{"formula": "HgCdS₂", "sg": "Cm", "case": "Mn_Cd, +0.8% equibiaxial strain parallel to (101̄0), Mn doping level 12.5%", "xc": "GGA-PBE", "total spin moment per cell [μB]": 4.999, "highest spin moment of any atom [μB]": 4.649}
{"formula": "GaInN₂", "sg": "P4̄m2", "case": "Pb_In, ε_biaxial = -0.5%, strain plane (001) in the ordered-cell basis, doping level 1/8", "xc": "GGA-PBEsol", "lattice parameter a [Å]": 3.320, "unit-cell edge length c [Å]": 4.860, "⟨d⟩ from the doped site to its 4 NNs [Å]": 2.207, "volume change per atom [%]": 1.027}
{"formula": "Co₆ZrGe₆", "sg": "P3̄1m", "case": "Si_Ge (site 3 of 3), 1-in-18 replacement", "xc": "r²SCAN", "DOS within ~0.4 eV of E_F [states/eV per atom]": 0.575}
{"formula": "SrCaH4", "case": "(010) film, about 14 Å thick (on the ordered crystal's own axes)", "xc": "GGA-PBE", "ionization energy [eV]": 3.85}
{"formula": "Hg₃Pb₂CdS₃Se₃", "sg": "P31m", "xc": "WC", "remark": "doubtful: it includes the strain energy of another functional's geometry", "mixing energy relative to CdHgSSe and PbHgSSe in the P3m1 structure [meV per atom]": 2.660}
{"formula": "Zr₂Hf₃S₁₀", "sg": "P3̄m1", "xc": "PBE+D3(BJ)", "computed largest gap near E_F [eV]": 0.707, "computed HOMO-LUMO energy gap ΔE_HL [eV]": 0.707}
{"formula": "calcium magnesium silicide", "sg": "Pnma", "experiment": "a = 7.482, b = 4.432, c = 8.313 Å (on the paper's own axes)", "xc": "GGA-PBEsol", "lattice parameter a [Å]": 7.392, "lattice parameter b [Å]": 4.401, "unit-cell edge length c [Å]": 8.236, "density [g cm⁻³]": 2.292, "mean nearest-neighbor separation [Å]": 2.838, "shortest interatomic distance [Å]": 2.723}
{"formula": "beta-NaFeO2-type magnesium silicon nitride(100) surface", "case": "13.3 Å thin film", "xc": "revPBE", "ionization energy [eV]": 4.65}